DFT results

Na₃Hg₆Sn₄F₂₃ [P1, no. 1], gap: G0W0, wavelength: 589, thickness: 500 by G0W0@r2SCAN → calculated band gap by G0W0 to which the spectrum is moved 4.48 eV
NiZrN [P4/nmm, no. 129] by r²SCAN → net magnetic moment 0.00 μB/atom
Na3SbS4 [I-43m] by r2SCAN+rVV10 → lowest optical vibration 63 cm⁻¹, highest vibration at Γ, with the longitudinal shift 400 cm⁻¹, frequency of Na in step with its own copies 136 cm⁻¹
ZrPtGe [Pnma, no. 62] by r²SCAN (remark: only rough, in a semimetal) → ratio of the second-greatest to the greatest of the three principal plasma energies 0.84
NaIrS₂ [Fd3̄m, no. 227], start: r²SCAN by GW (G0W0@r2SCAN) → calculated band gap 2.24 eV
YIr2Al [R-3m] by r²SCAN → volume 17.3 Å³/atom
Cd(IO3)2 [P21/c] by r2SCAN+D4 → density 5.75 g/cm³; vs experiment: Cd(IO3)2 (phase not stated): density = 6.43 g/cm³ (298 K)
YIr [P213], no spin by r²SCAN → volume 20.8 Å³/atom; vs experiment: YIr (Pm-3m): volume = 19.65 Å³/atom (diffraction)